First-principles data

The Al_{Zn} defect (site 2 of 2) in CaP₄SrZn₄ (P1̄, No. 2) (substitution level 1/12) was studied in r2SCAN+D4, where its theoretical largest gap near EF equals 0.968 eV and its theoretical energy gap between occupied and unoccupied states equals 0.000 eV. Within r2SCAN, CrLiO₆Si₂ (C2/c, No. 15) is found to have a theoretical largest gap near EF of 3.010 eV and a theoretical energy gap between occupied and unoccupied states of 3.010 eV. Within HSE06, calcium cyanamide (R3̄m, No. 166) is found to have a theoretical largest gap near EF of 4.825 eV and a theoretical energy gap between occupied and unoccupied states of 4.825 eV. A nanosheet of Hf₃S₅Te was studied in HSE06, where its theoretical largest gap near EF equals 0.718 eV and its theoretical energy gap between occupied and unoccupied states equals 0.718 eV. Within HSE06@PBE, the V_{Se}× defect (site 4 of 7) in BGSe (Pc, No. 7) (supercell of 24 atoms) is found to have a theoretical largest gap near EF of 1.196 eV and a theoretical energy gap between occupied and unoccupied states of 1.196 eV. Experimentally, undoped BaGa4Se7 (Pc) has a band gap of 2.73 eV. ordered InSe₀.₇₅S₀.₂₅ (P3m1, No. 156) was studied in PBE+D3(BJ), where its theoretical largest gap near EF equals 0.373 eV and its theoretical energy gap between occupied and unoccupied states equals 0.373 eV. Within HSE06@PBE, ordered SnBr₀.₅I₁.₅ (P3m1, No. 156) is found to have a theoretical largest gap near EF of 2.273 eV and a theoretical energy gap between occupied and unoccupied states of 2.273 eV. The V_{Sb}× defect in BO₄Sb (I4̄, No. 82) (supercell of 24 atoms) was studied in PBEsol, where its theoretical largest gap near EF equals 1.144 eV and its theoretical energy gap between occupied and unoccupied states equals 0.049 eV. The O_{N} defect (site 1 of 2) in AsF₄N₂P (Cm, No. 8) (substitution level 1/6) was studied in HSE06@PBE, where its theoretical largest gap near EF equals 2.978 eV, its theoretical energy gap between occupied and unoccupied states equals 1.859 eV, its cell spin magnetic moment equals 1 μB and its largest atomic spin magnetic moment equals 0.210 μB. Within RPBE, the Ga_{Ge} defect in ordered Ge₀.₅Si₀.₅S₂ (I4̄, No. 82) (substitution level 1/5) (remark: doubtful: the moment doesn't fit the electron count, so bands are partly filled on this k-mesh) is found to have a theoretical largest gap near EF of 2.391 eV and a theoretical energy gap between occupied and unoccupied states of 0.000 eV. The P_{O} defect (site 4 of 4) in CuGaO₈W₂ (P2, No. 3) (substitution level 1/16) was studied in PBEsol (remark: doubtful), where its theoretical largest gap near EF equals 0.625 eV. ordered In₀.₇₅Ga₀.₂₅P (P3m1, No. 156) was studied in LDA, where its theoretical largest gap near EF equals 0.282 eV and its theoretical energy gap between occupied and unoccupied states equals 0.282 eV. In the lab, In0.75Ga0.25P (P63mc) shows a band gap of 1.6 eV (nanostructure, 10 K, photoluminescence assigned to band-to-band emission). sphalerite-type cadmium telluride was studied in PBEsol, where its theoretical largest gap near EF equals 0.646 eV and its theoretical energy gap between occupied and unoccupied states equals 0.646 eV. In experiments on CdTe (F-43m), the band gap is 1.5 eV (bulk). The F_{O} defect (site 5 of 5) in Al₂GeO₇Si (Cm, No. 8) (14.3% F-doped) was studied in HSE06@PBE, where its theoretical largest gap near EF equals 3.221 eV, its theoretical energy gap between occupied and unoccupied states equals 1.632 eV and its cell spin magnetic moment equals 1 μB. The V_{Sr}× defect in BaO₃Sr₂ (P3̄m1, No. 164) (supercell of 24 atoms) was studied in PBE, where its theoretical largest gap near EF equals 2.846 eV and its theoretical energy gap between occupied and unoccupied states equals 0.000 eV. Within r2SCAN0+D4, the Sb_{Te} defect (site 3 of 3) in ordered La₂S₁.₅Te₁.₅ (Cm, No. 8) (substitution level 1/9) (remark: doubtful) is found to have a theoretical largest gap near EF of 1.233 eV. The Liᵢ× defect in boron phosphide (Imm2, No. 44) (-1.2% biaxial strain in the (110) plane, 32-atom supercell) was studied in GFN1-xTB (tight binding), where its theoretical largest gap near EF equals 1.713 eV and its theoretical energy gap between occupied and unoccupied states equals 0.000 eV. Measurements on undoped BP (zinc blende, F-43m) find a band gap of 2.0 eV. Within PBE, the Bi_{Sn} defect in S₃SnSr (Pnma, No. 62) (substitution level 1/8) is found to have a theoretical largest gap near EF of 0.474 eV and a theoretical energy gap between occupied and unoccupied states of 0.000 eV. Hg substituting for Sc (6-fold site) in scandium gallium oxide (ScGaO3) (Cm, #8) (on 1 of 6 sublattice sites) was studied in HSE06, where its theoretical largest gap near EF equals 3.012 eV, its theoretical energy gap between occupied and unoccupied states equals 0.974 eV, its cell spin magnetic moment equals 1 μB and its largest atomic spin magnetic moment equals 0.235 μB. Within HSE06, a nanosheet of tungsten diselenide is found to have a theoretical largest gap near EF of 2.255 eV and a theoretical energy gap between occupied and unoccupied states of 2.255 eV. In3GaSe4 (P3m1) was studied in HSE06@PBE, where its theoretical largest gap near EF equals 0.977 eV and its theoretical energy gap between occupied and unoccupied states equals 0.977 eV. The Zn_{Mg} defect in Al₃GaMg₂O₈ (C2/m, No. 12) (substitution level 1/4) was studied in HSE06@PBE, where its theoretical largest gap near EF equals 4.968 eV and its theoretical energy gap between occupied and unoccupied states equals 4.968 eV. Within TPSS, the Mg_{Si} defect (site 4 of 5) in Ge₅Si₉ (C2, No. 5) (11.1% Mg-doped) is found to have a theoretical largest gap near EF of 0.232 eV and a theoretical energy gap between occupied and unoccupied states of 0.000 eV. The P_{C} defect (site 3 of 10) in C₂SiTi (Cm, No. 8) (substitution level 1/20) was studied in HSEsol, where its theoretical largest gap near EF equals 0.668 eV, its theoretical energy gap between occupied and unoccupied states equals 0.632 eV, its cell spin magnetic moment equals 1 μB and its largest atomic spin magnetic moment equals 0.113 μB. Na3Cl2Br (P-6m2) was studied in r2SCAN, where its theoretical largest gap near EF equals 4.591 eV and its theoretical energy gap between occupied and unoccupied states equals 4.591 eV. Within PBE+D3, a neutral Cu interstitial in Al3P2As (P3m1) (24-atom cell) (remark: doubtful) is found to have a theoretical largest gap near EF of 0.994 eV. Within HSEsol, cubic indium germanate is found to have a theoretical largest gap near EF of 3.001 eV and a theoretical energy gap between occupied and unoccupied states of 3.001 eV. In experiments on In2Ge2O7 (C2/m), the band gap is 4.43 eV. The Zn_{Ga} defect (site 2 of 3) in AsGa₃P₂ (Cmc2₁, No. 36) (16.7% Zn-doped) was studied in PBEsol+SOC, where its theoretical largest gap near EF equals 0.911 eV and its theoretical energy gap between occupied and unoccupied states equals 0.000 eV. A neutral Li vacancy in Li2HgI4 (P-42m) (28-atom cell) was studied in PBE, where its theoretical largest gap near EF equals 1.511 eV and its theoretical energy gap between occupied and unoccupied states equals 0.000 eV. Within HSE06@PBE, the Oᵢ× defect in rutile stannic oxide (supercell of 24 atoms) is found to have a theoretical largest gap near EF of 2.382 eV and a theoretical energy gap between occupied and unoccupied states of 2.382 eV. As measured, SnO2 (P42/mnm) has a band gap of 3.5 eV (n-type electrode). The V_{O}× defect in rock-salt strontia (Fm3̄m, No. 225) (supercell of 32 atoms) was studied in r2SCAN, where its theoretical largest gap near EF equals 2.827 eV and its theoretical energy gap between occupied and unoccupied states equals 0.371 eV. Experimentally, undoped SrO (Fm-3m) has a band gap of 5.7 eV. Within PBEsol, the V_{N}× defect (next to 4 Sc and 2 Y) in InN₈Sc₄Y₃ (Pmmm, No. 47) (supercell of 32 atoms) is found to have a theoretical largest gap near EF of 0.332 eV and a theoretical energy gap between occupied and unoccupied states of 0.000 eV.